Calculated properties

Calculations on BaYO(BO3) (space group P-6) with r²SCAN yield a net moment of 0.00 μB per atom.

Calculations on TeO<sub>2</sub> (space group P2<sub>1</sub>/c, no. 14) with r2SCAN+D4 (remark: without LO-TO splitting) yield a top optical phonon of 782 cm⁻¹. Experimentally, TeO2 (P43212) has a highest zone-centre phonon of 786 cm⁻¹ (single crystal, 85 K, Raman scattering).

With r2SCAN, from the Fermi surface, we obtain for ZrMnAs (space group F-43m, no. 216) a mean plasma frequency of 1.81 eV.

Calculations on InSI (space group Pmmn, no. 59) with a fit to the RPA's screening (on r2SCAN's bands) yield an inverse range of the screening of 1.19 Å⁻¹.

With r²SCAN, we obtain for CsSnAs (space group Pmn2<sub>1</sub>, no. 31) a volume of 37.0 Å³ per atom.

With r²SCAN, we obtain for NaPd<sub>3</sub> (space group R-3m, no. 166) a volume of 17.6 Å³ per atom.

With DD-r2SCANH, we obtain for Na<sub>2</sub>SiS<sub>3</sub> (space group Cmc2<sub>1</sub>, no. 36) an excess of the least direct gap over the band gap by DD-r2SCANH of 0.16 eV.

Calculations on Fe3CoN (space group Pm-3m) with r²SCAN yield a volume of 10.7 Å³ per atom.

Calculations on MgCuGe (space group P4/nmm, no. 129) with r²SCAN yield a logarithmic mean energy of the phonons that couple in r2SCAN of 16.7 meV and a product of λ and the phonons' mean square energy in r2SCAN of 112 meV².

With a calculation of effective masses (r2SCAN on HSE06+D3's structure, without spin-orbit coupling), we obtain for Cd2SeBr2 (space group P-3m1) (remark: or more) a hole mass in the heaviest direction of 50 mₑ.

Calculations on WOSCl<sub>2</sub> (space group Imm2, no. 44) with HSE yield a calculated least direct gap of 2.89 eV.

With r²SCAN, we obtain for Li<sub>3</sub>Cu<sub>2</sub>Be (space group C2/m, no. 12) a net moment of 0.00 μB per atom.